First-principles data

[DFT-PBEsol] Cu2MgF8 [I422]: formation energy = -1.86 eV/atom
[vdW-DF-C09] MnCa2Br6 [R-3]: calculated band gap = 2.18 eV
[DFT-PBEsol] Pb2Ru2LaSr [P4mm]: volume = 25.7 Å³/atom
[DFT-PBEsol] AlFe3 [I4/mmm], -1% equibiaxial strain in (001): lattice constant a = 3.948 Å, lattice constant c = 11.59 Å, density = 7.154 g/cm³, mean distance to the nearest neighbour = 2.443 Å, shortest distance from Al to its first shell of neighbours = 2.439 Å, longest distance from Al to its first shell of neighbours = 2.458 Å; vs measured: unstrained AlFe3 (Fm-3m): density 6.7 g/cm³
[DFT-HSE06] In2PdY6 [P-62m]: density of states within about 0.2 eV of the Fermi level = 0.858 states/eV per atom
[DFT-r2SCAN] HfO2 [P42/nmc]: calculated band gap = 5.29 eV; vs measured: HfO2 (monoclinic, P21/c): band gap 6.0 eV (approximate)
[r2SCAN+D3(BJ)] Hg3Bi2S2Cl8 [C2/m], +0.8% biaxial strain in the (100) plane: lattice constant a = 12.98 Å, lattice constant b = 7.486 Å, lattice constant c = 9.365 Å, density = 5.628 g/cm³, mean distance to the nearest neighbour = 2.591 Å, shortest distance from Hg to its first shell of neighbours = 2.398 Å; vs measured: Hg3Bi2S2Cl8 (C2/m): a = 12.938, b = 7.383, c = 9.261 Å (on the paper's own axes); unstrained Hg3Bi2S2Cl8 (monoclinic): density 5.744 g/cm³ (X-ray density)
[DFT-r2SCAN] In9Ir2Ca [P6/mmm], keeping the BaIr2In9 lattice: mean distance to the nearest neighbour = 2.861 Å, mean distance from the Ca site to its 20 nearest neighbours = 4.075 Å
[PET-OMat-S (machine-learned potential)] Pd2SbTe3 [P-3m1]: elastic constant C44 = 26.47 GPa, Poisson's ratio (Hill average) = 0.316, longitudinal speed of sound in a polycrystal = 3.244 km/s, transverse speed of sound in a polycrystal = 1.684 km/s, elastic Debye temperature = 191.8 K
[GW (G0W0 from HSE06)] Al8N2AsP3Sb2 [C2], keeping the Ga8N2AsP3Sb2 lattice: onset of strong absorption (10 per μm) = 2.829 eV, reflectance at 589 nm = 27.76 %, refractive index at 589 nm = 3.227, extinction coefficient at 589 nm = 0.001, refractive index at 193 nm = 2.009, extinction coefficient at 193 nm = 2.593
[DFT-r2SCAN] ZrAl2BaO6 [R32]: volume = 10.8 Å³/atom
[EV93] LaAlF6 [Fm-3m], +2% uniaxial strain along [110], other dimensions held (remark: doubtful): hole mass (harmonic mean over directions) = 5.794 m_e